Simulation summary

Formula  Symmetry  System  Theory  Remark  Result  lab value
Na2TiF6  P-31m  -  DFT-LDA  -  calculated largest spacing between adjacent energy levels near the Fermi level 4.978 eV; calculated E_gap (HOMO-LUMO) 4.978 eV  -
Li₃TaO₄  P2/c, no. 13  neutral lithium vacancy (site 1 of 6), 48-atom host supercell  DFT (PBEsol)  -  calculated largest spacing between adjacent energy levels near the Fermi level 4.408 eV; calculated E_gap (HOMO-LUMO) 0.000 eV  undoped Li3TaO4 (alloy, Fm-3m): band gap = 4.65 eV
Be₂CuGaTe₄  I4̄2m, no. 121  selenium-on-tellurium substitution, sublattice concentration 1/16  HSE06 hybrid DFT  -  calculated largest spacing between adjacent energy levels near the Fermi level 1.696 eV; calculated E_gap (HOMO-LUMO) 1.696 eV  -
Li₂VGeO₅  P4/nmm, no. 129  -  HSEsol  doubtful  calculated largest spacing between adjacent energy levels near the Fermi level 3.337 eV  -
triclinic CuWO₄  -  chromium-on-tungsten substitution, sublattice concentration 1/4  r²SCAN+rVV10  not the ground state  calculated largest spacing between adjacent energy levels near the Fermi level 0.270 eV; calculated E_gap (HOMO-LUMO) 0.270 eV  undoped CuWO4 (triclinic, wolframite-related, P-1): band gap = 2.3 eV (300 K, optical absorption)
In4Al3P5Sb2  Cm  As substituting for Sb (next to 3 Al and 1 In), 1 in 4  GW (G0W0@HSE06)  -  calculated largest spacing between adjacent energy levels near the Fermi level 1.320 eV; calculated E_gap (HOMO-LUMO) 1.320 eV  -
CsLa2CuSe4  Cmcm  P substituting for Se (next to 1 Cu), 1 in 16  BEEF-vdW  -  calculated largest spacing between adjacent energy levels near the Fermi level 1.116 eV; calculated E_gap (HOMO-LUMO) 0.000 eV  -
Ga₃Al₄BN₈  Cm, no. 8  neutral boron interstitial, 48-atom host supercell  r²SCAN+D4  -  calculated largest spacing between adjacent energy levels near the Fermi level 1.368 eV; calculated E_gap (HOMO-LUMO) 0.852 eV  -
CoPtF₆  P3̄1c, no. 163  neutral cobalt vacancy, 48-atom host supercell  r2SCAN meta-GGA  -  calculated largest spacing between adjacent energy levels near the Fermi level 1.095 eV; calculated E_gap (HOMO-LUMO) 0.017 eV  -
chalcopyrite CuGaSe₂  I4̄2d, no. 122  rhodium-on-copper substitution, sublattice concentration 1/8  HSE06 hybrid DFT  -  calculated largest spacing between adjacent energy levels near the Fermi level 0.528 eV; calculated E_gap (HOMO-LUMO) 0.000 eV; cell spin magnetic moment 2 μB; maximum atom-resolved spin moment 1.296 μB  undoped CuGaSe2 (chalcopyrite, I-42d): band gap = 1.65 eV (298 K)
Sc₆InN₇  R3̄, no. 148  neutral hydrogen interstitial defect, 28-atom host supercell  HSE06 hybrid DFT  -  calculated largest spacing between adjacent energy levels near the Fermi level 1.665 eV; calculated E_gap (HOMO-LUMO) 0.000 eV  -
RaB₂PbO₆  R3̄, no. 148  neutral boron vacancy, 30-atom host supercell  HSE06 hybrid DFT  -  calculated largest spacing between adjacent energy levels near the Fermi level 2.603 eV; calculated E_gap (HOMO-LUMO) 2.603 eV; cell spin magnetic moment 3 μB; maximum atom-resolved spin moment 0.997 μB  -